First-principles data

In<sub>2</sub>AlAsSb<sub>2</sub> (P3m1, no. 156) by LDA => E<sub>form</sub> -0.15 eV per atom
Ru<sub>3</sub>Sb<sub>4</sub> (C2/m, no. 12), +1.5% strain applied along the [010] axis by GGA-PBEsol => mean atomic volume 19.6 Å3/atom
ordered ScVGe<sub>0.5</sub>Si<sub>0.5</sub> (P4mm, no. 99) by r²SCAN => mean atomic volume 16.8 Å3/atom
Fe2PdNiB2 (Cm), +6.75% shear strain between [100] and [010] by GGA-PBEsol => net spin moment 0.71 μ_B/atom
ZrNb<sub>2</sub>MoN<sub>4</sub> (P2/m, no. 10) by GGA-PBEsol => mass per unit volume 8.294 g/cc, average distance from each atom to its closest neighbor 2.198 Å, lattice constant a 5.058 Å, lattice parameter b 2.929 Å, length of lattice vector c 5.797 Å, conventional unit-cell parameter β 90.14 degrees
Ba<sub>2</sub>ScTaO<sub>6</sub> (Pmm2, no. 25) by GGA-PBE => CBM effective mass 0.49 m₀
B1 FeO, +1.6% (111) biaxial strain by r²SCAN => mean atomic volume 9.8 Å3/atom [observed: unstrained FeO (Fm-3m): volume = 10.12 Å³/atom (298 K, diffraction)]
Hf<sub>4</sub>WSi<sub>5</sub> (R-3m, no. 166) by PET-MAD-S 1.6 (machine-learned potential) => mean atomic volume 18.1 Å3/atom
Au<sub>5</sub>Pd<sub>3</sub>Sn<sub>8</sub> (P-3m1, no. 164), +0.75% (0001) biaxial strain by GGA-PBEsol => mean atomic volume 21.4 Å3/atom
BaSrHfZrO6 (P2/m), at 6 GPa by HSE06@PBE => calculated E<sub>g</sub> 5.23 eV
Heusler MnNi2Ge (Fm-3m), +3% uniaxial strain along [001] by GGA-PBEsol => mass per unit volume 8.721 g/cc, average distance from each atom to its closest neighbor 2.475 Å, shortest Ge–X distance (X in the first shell) 2.475 Å, longest Ge bond length in the first coordination shell 2.475 Å, average lateral strain -1.495 %
SnSiO<sub>3</sub> (Pm-3m, no. 221) by revPBE => bulk modulus K 202 GPa
ordered KBeAs<sub>0.5</sub>P<sub>0.5</sub> (P-6m2, no. 187) by RPBE => calculated E<sub>g</sub> 0.95 eV
BaLaFe<sub>2</sub>O<sub>6</sub> (Fm-3m, no. 225), magnetic moments reversed on every other (111) plane by LAK (remark: doubtful: it includes the strain energy of another functional's geometry) => energy difference E − E(FM start) -28.01 meV per Fe atom
ordered MoS<sub>1.75</sub>Se<sub>0.25</sub> (Cm, no. 8) by GFN1-xTB (tight binding) (remark: doubtful: it relaxed to a cell whose proportions differ from the given one's by over 8%) => mean atomic volume 18.2 Å3/atom
AuNi2 (Immm) by MACE-MPA-0 (machine-learned potential) (remark: without LO-TO splitting) => highest-frequency Γ mode without LO–TO splitting 219 cm⁻¹
ordered In<sub>0.4</sub>Ga<sub>0.4</sub>Al<sub>0.2</sub>P (R3m, no. 160) by PBE+D3(BJ) => E<sub>form</sub> -0.36 eV per atom
AlBN2 (P-62m) by HSE06@PBE => calculated E<sub>g</sub> 3.82 eV
ordered BaZr<sub>0.5</sub>Ti<sub>0.5</sub>O<sub>3</sub> (Fm-3m, no. 225), +1% (001) biaxial strain by PET-OMat-S (machine-learned potential) => mean atomic volume 14.3 Å3/atom
YCl (P-3m1, no. 164) by rVV10 (remark: without LO-TO splitting) => highest-frequency Γ mode without LO–TO splitting 276 cm⁻¹
A15 V<sub>3</sub>Pt (Pm-3n, no. 223), +1% strain applied along the [001] axis by MEAM (force field) => mean atomic volume 14.1 Å3/atom [observed: unstrained V3Pt (Pm-3n): volume = 13.89 Å³/atom (diffraction)]
NbP (I41md) by rev-vdW-DF2 => isotropic shear modulus μ (Hill approximation) 110.1 GPa, polycrystalline Young's modulus (Hill) 276.8 GPa, elastic stiffness constant C<sub>11</sub> 330.9 GPa, elastic stiffness constant C<sub>12</sub> 150.3 GPa, elastic stiffness constant C<sub>13</sub> 123.6 GPa, elastic stiffness constant C<sub>33</sub> 269.0 GPa [observed: C11 = 350 GPa (tetragonal non-centrosymmetric, single crystal, 77 K, ultrasound pulse-echo), C33 = 270 GPa (tetragonal non-centrosymmetric, single crystal, 77 K, ultrasound pulse-echo)]
C (Fd-3m, no. 227), +1% (001) biaxial strain by GFN1-xTB (tight binding) (remark: without LO-TO splitting) => highest-frequency Γ mode without LO–TO splitting 1303 cm⁻¹ [observed: unstrained C (diamond, Fd-3m): highest zone-centre phonon = 1332.3 cm⁻¹ (triply degenerate, only first-order mode, Raman)]
Co<sub>4</sub>InBi (P-6m2, no. 187) by PET-OMat-S (machine-learned potential) => E<sub>form</sub> 0.41 eV per atom